Calculated properties

crystal	symmetry	case	method	remark	result	measured
rhombohedral barium titanate	-	biaxial ε∥ = -1%, (0001) plane	GLLB-SC	-	calculated band gap 4.32 eV	BaTiO3 (P4mm): band gap = 3.2 eV (undoped)
ordered In0.5Ga0.5As	R-3m, rhombohedral	-	PBEsol	doubtful	mean Fermi velocity 7.946 10⁵ m/s	-
GdCo5	P6/mmm	-3% uniaxial strain along [0001]	SevenNet-0 (machine-learned potential)	-	volume 13.9 Å³ per atom	unstrained GdCo5 (P6/mmm): volume = 14.16 Å³/atom (diffraction)
Sb	R-3m	started as P21/m	PBE+D3(BJ)	doubtful	density of states within about 0.4 eV of the Fermi level 0.467 states/eV per atom; energy relative to the R-3m structure 30.05 meV/atom	-
GeSb2Te4 (GST124)	-	2D sheet, same cell size and shape as SnSb2Te4	PBEsol	-	mean distance to the nearest neighbour 2.977 Å; height between the outermost atoms 10.56 Å; mean distance from the Ge site to its 6 nearest neighbours 2.971 Å	-
NaAgCl2	P4/mmm, tetragonal	-	rev-vdW-DF2	-	volume 21.6 Å³ per atom	-
InAlAsBi	Pmm2, orthorhombic	-	PBEsol	-	bulk modulus 49 GPa	-
BaMn6Ni3P5	P63/mmc, hexagonal	-	PBE	-	volume 13.5 Å³ per atom	-
2H-silver	-	-	SevenNet-0 (machine-learned potential)	-	lowest optical phonon at the zone centre (negative if imaginary) 59.08 cm⁻¹	-
HfGeO4 (hafnium germanate)	P-4m2, tetragonal	-	r²SCAN	doubtful: it includes the strain energy of another functional's geometry	energy of formation -2.61 eV per atom	-
ordered Hf0.75Zr0.25S2	P-4m2, tetragonal	under 12 GPa	PBE	-	volume 18.6 Å³ per atom	-
δ-tungsten mononitride	-	uniaxial ε_[11-20] = +1.5%, ε⊥ = 0	PBE	-	density of states within about 0.2 eV of the Fermi level 0.527 states/eV per atom; mean Fermi velocity 6.859 10⁵ m/s; energy relative to the unstrained cell 4.440 meV/atom; uniaxial stress, positive in tension 9.002 GPa	-
Cu3NiAl4	R3, rhombohedral	-	PBEsol	-	energy of formation -0.29 eV per atom	-
NaCoF4	Pbcn, orthorhombic	-	r²SCAN	-	largest spin moment on one atom 3.200 μB	-
Cd3NiS4	Amm2	-	PET-OMat-S (machine-learned potential)	-	energy of formation -0.45 eV per atom	-
Sn2PbSi5	Cmm2, orthorhombic	+2% (001) biaxial strain, out-of-plane dimension fixed	PBEsol	-	density of states within about 0.2 eV of the Fermi level 0.084 states/eV per atom; energy relative to the unstrained cell 8.549 meV/atom; mean in-plane stress, positive in tension 2.624 GPa	-